Crystal, Space group, Case, lab value, Method, Remark, Result
Ruddlesden-Popper Ba2SnO4, -, -, -, GW (G0W0 from HSE06), -, theoretical band gap 5.1 eV
hexagonal Ti2Te, P63/mmc, -, -, PET-OMAD-S (machine-learned potential), -, volume 19 Å³ per atom
cubic Be3ZnSe4, P-43m, at 10 GPa, -, PET-OMat-S (machine-learned potential), -, volume 17 Å³ per atom
monoclinic Hf2ZrMoSe8, C2/m, -, -, BEEF-vdW, not the ground state; doubtful: it includes the strain energy of another functional's geometry, energy of formation -1.0 eV per atom
orthorhombic ReCrB2, Amm2, -, -, HISS, -, volume 9 Å³ per atom
Sc4AgZn, P4/mmm, -, -, PBEsol, -, density of states within about 0.2 eV of the Fermi level 1.679 states/eV per atom; shear modulus (Hill average) 33.08 GPa; Young's modulus (Hill average) 85.86 GPa; elastic constant C11 101.3 GPa; elastic constant C12 47.68 GPa; elastic constant C13 61.64 GPa
trigonal ordered Ga0.75Al0.25As0.25Sb0.75, P3m1, -1% uniaxial strain along [11-20], -, PET-OMAD-S (machine-learned potential), -, "energy relative to the unstrained cell 0.692 meV/atom; uniaxial stress, positive in tension -0.799 GPa"
anti-rutile Ti2N, -, -, volume = 12.37 Å³/atom (diffraction), SG4, -, volume 12 Å³ per atom
orthorhombic B3P2Sb, Imm2, at 4 GPa, -, r2SCANh, -, theoretical band gap 1.2 eV
Hf2SnPtS8, P3m1, -, -, r2SCAN+rVV10, without LO-TO splitting, top optical phonon 367 cm⁻¹
trigonal Sn6STe5, P-3m1, -4.5% biaxial strain in the (10-10) plane, -, PET-OMat-S (machine-learned potential), without LO-TO splitting, top optical phonon 185 cm⁻¹
Ti2BTe, R-3m, -, -, PBEsol+DMFT, -, largest lasting moment of a d shell in the paramagnet 0.113 μB; largest instantaneous moment of a d shell 1.583 μB; mass enhancement of the quasiparticles 1.143
hexagonal SrIn2Ag3, P6/mmm, -, -, HSE06, -, theoretical band gap 0.0 eV
trigonal In2Au2Sn, P-3m1, -, -, MACE-MPA-0 (machine-learned potential), -, bulk modulus 46 GPa
monoclinic TiRhCu, C2/c, +3% biaxial strain in the (010) plane, -, MACE-MPA-0 (machine-learned potential), -, "energy relative to the unstrained cell 23.31 meV/atom; mean in-plane stress, positive in tension 8.398 GPa"
rhombohedral CaPd2Sn, R-3m, +1.5% uniaxial strain along [1-100], -, HSE06, -, volume 22 Å³ per atom
cubic TiTaWAl, F-43m, -, -, SCAN, -, mean Fermi velocity 1.749 10⁵ m/s
orthorhombic AgTlSe, Pnma, -0.8% biaxial strain in the (010) plane, -, PBEsol, without LO-TO splitting, top optical phonon 162 cm⁻¹
tetragonal ordered TiPtGe0.5Si0.5, P-4m2, -, -, HSE06, -, theoretical smallest direct gap 1.690 eV; hole mass (harmonic mean over directions) 0.624 m_e
orthorhombic Hg2ZnSeTe2, Imm2, -2.4% uniaxial strain along [100], -, SOGGA11, -, volume 33 Å³ per atom
monoclinic PbSi3Ge4, Pm, -, -, r2SCAN, -, lowest optical phonon at the zone centre (negative if imaginary) 53.89 cm⁻¹
rhombohedral TlTaF6, R-3m, -, -, r2SCAN, -, lowest optical phonon at the zone centre (negative if imaginary) -45.17 cm⁻¹
monoclinic Ba2LaNbO6, C2/m, -, -, EV93, -, mean electronic relative permittivity 4.703; long-wavelength refractive index (mean over directions) 2.169
tetragonal RuCu3Al4, P4/mmm, -, -, r2SCAN, -, lattice constant a 3.043 Å; lattice constant c 11.27 Å; density 6.360 g/cm³; mean distance to the nearest neighbour 2.554 Å
hexagonal Zr4AlSiN2, P-6m2, -, -, PET-MAD-S 1.6 (machine-learned potential), -, volume 16 Å³ per atom
hexagonal ordered PdIn0.5Al0.5, P63/mmc, -, -, HISS, -, theoretical band gap 0.0 eV
GaTaO4, C2/m, -, -, PBEsol, -, shear modulus (Hill average) 66.47 GPa; Young's modulus (Hill average) 178.5 GPa; highest zone-centre vibration of the computed cell 921.6 cm⁻¹; Poisson's ratio (Hill average) 0.342; longitudinal speed of sound in a polycrystal 6.299 km/s; transverse speed of sound in a polycrystal 3.084 km/s
tetragonal Nb2Pt, I4/mcm, on the lattice of Nb2Co, -, LDA (VWN), -, density of states within about 0.2 eV of the Fermi level 0.943 states/eV per atom
trigonal ZrHf2S2Se4, P-3m1, -, -, r2SCAN, -, hole mass (harmonic mean over directions) 0.287 m_e
tetragonal Sr2Ir2GaSi, P4mm, -, -, vdW-DF3-opt1, -, density of states within about 0.2 eV of the Fermi level 0.489 states/eV per atom
PbSn5Te6, C2/m, -, -, PBEsol, -, shear modulus (Hill average) 29.87 GPa; Young's modulus (Hill average) 73.84 GPa; Poisson's ratio (Hill average) 0.236; longitudinal speed of sound in a polycrystal 3.541 km/s; transverse speed of sound in a polycrystal 2.082 km/s; elastic Debye temperature 217.6 K
tetragonal Ca4PbTe5, I4/mmm, at 0.5 GPa, -, PBEsol, -, volume 31 Å³ per atom